1. TaWN2 (P3m1), +1.5% biaxial strain in the (0001) plane: DFT-LDA N(E) within ~0.2 eV of E$_{F}$ 0.703 states/eV per atom, average Fermi velocity 2.942 10⁵ m/s
2. Co (Im-3m): rev-vdW-DF2 N(E) within ~0.2 eV of E$_{F}$ 1.526 states/eV per atom, average Fermi velocity 3.069 10⁵ m/s, spin polarisation of the electronic states near the Fermi level -81.53 %, maximum spin magnetic moment on a single atom 1.694 Bohr magnetons [experiment: Co (Im-3m): ordered moment 1.7 μB (film, for Co)]
3. orthorhombic ordered Hf$_{0.25}$Zr$_{0.5}$Ti$_{0.25}$N (Pmm2), (001)-plane biaxial strain: -1%: r2SCAN meta-GGA N(E) within ~0.2 eV of E$_{F}$ 0.262 states/eV per atom, strain energy 4.473 meV/atom, average of the two in-plane principal stresses (tension taken as positive) -6.181 GPa
4. RuAs (P63/mmc): r2SCAN meta-GGA N(E) within ~0.2 eV of E$_{F}$ 0.664 states/eV per atom, average Fermi velocity 4.791 10⁵ m/s, ΔE relative to Pnma 134.3 meV/atom
5. yuanjiangite (AuSn), (11$\bar{2}$0)-plane biaxial strain: -1.5%: DFT (PBEsol) N(E) within ~0.2 eV of E$_{F}$ 0.328 states/eV per atom, average Fermi velocity 11.34 10⁵ m/s, strain energy 4.197 meV/atom, average of the two in-plane principal stresses (tension taken as positive) -2.057 GPa
6. hexagonal HfRhSi (P$\bar{6}$2m): PW91 N(E) within ~0.2 eV of E$_{F}$ 0.594 states/eV per atom
7. tetragonal ordered Zr$_{0.2}$Hf$_{0.8}$N (I4/m): optB88-vdW (remark: doubtful) N(E) within ~0.2 eV of E$_{F}$ 0.310 states/eV per atom
8. hexagonal CoSiV (P$\bar{6}$2m), same cell size and shape as TiCoSi: DFT (PBEsol) N(E) within ~0.2 eV of E$_{F}$ 1.072 states/eV per atom, spin polarisation of the electronic states near the Fermi level 28.96 %, maximum spin magnetic moment on a single atom 0.500 Bohr magnetons